- NbZn6Sn (space group P4/mmm): HSEsol+SOC calculated band gap 0.00 eV
- two-layer pseudowollastonite (CaSiO3), +2% biaxial strain in the (001) plane: r2SCAN volume 13.5 Å³/atom [measured: unstrained CaSiO3 (C2/c): volume 13.27 Å³/atom (diffraction)]
- Ba2ZnCuP2 (barium zinc copper phosphide) (space group P-6m2): PBEsol formation energy -0.76 eV/atom
- V3PtB4 (vanadium platinum boride) (space group Pmmm): HSE06 density of states within about 0.2 eV of the Fermi level 0.494 states/eV per atom